Simulation summary

When PbY3C (Pm-3m) (+1.6% biaxial strain in the (110) plane) is calculated with PBEsol, the volume is 23.5 Å3/atom. When Cs2RbInF6 (Fm-3m) is calculated with HSE06+BSE, the binding energy of the first direct exciton is 2.043 eV, the lowest dipole-allowed exciton energy is 6.051 eV and the n_BSE(589 nm) is 1.543. We ran PBEsol on tungstia (WO3) (P-421m) (+3% shear strain between [110] and [001]) and found that its average electron effective mass is 0.33 mₑ. Measurements on unstrained WO3 (P21/c) find an electron mass of 0.9 m_e (298 K, approximate value). When hexagonal chromium disilicide is calculated with LAK (remark: doubtful: it includes the strain energy of another functional's geometry), the E_f is -0.06 eV/atom. Experiment gives it a formation enthalpy of -100.5 kJ/mol (hexagonal, 298 K). We ran r2SCAN on CdGeZn2O4 (P2/m) and found that its volume is 11.4 Å3/atom. We ran HSE06+D3(BJ) on C6H10N22O4 (P-1) (at 3 GPa) (remark: without LO-TO splitting) and found that its top zone-centre optical mode is 3623 cm^-1. In the lab, C6H10N22O4 (P-1) at ambient pressure shows a highest zone-centre phonon of 3417 cm⁻¹ (infrared). When MgCdScN (P21/m) (Pm order with 56% unlike pairs) is calculated with PBEsol, the volume is 17.3 Å3/atom. When CuIrS4 (Cmmm) is calculated with HSE06 (remark: doubtful: it relaxed to a cell whose proportions differ from the given one's by over 8%), the volume is 18.9 Å3/atom. When Cu4CoW (F-43m) is calculated with WC, the calculated E_g is 0.00 eV. When ordered CdSn0.5Ge0.5P2 (Aem2) is calculated with r2SCAN (remark: doubtful: it includes the strain energy of another functional's geometry), the energy difference ΔE with respect to the I-4 ordered configuration is 29.77 meV atom⁻¹. When In3NiSc4 (P4/mmm) (spins alternating (100) planes) is calculated with SOGGA11, the magnetization M is 0.00 μB per atom. We ran PBEsol on NiTeO (P4/nmm) (remark: doubtful) and found that its lattice parameter c is 7.483 Å.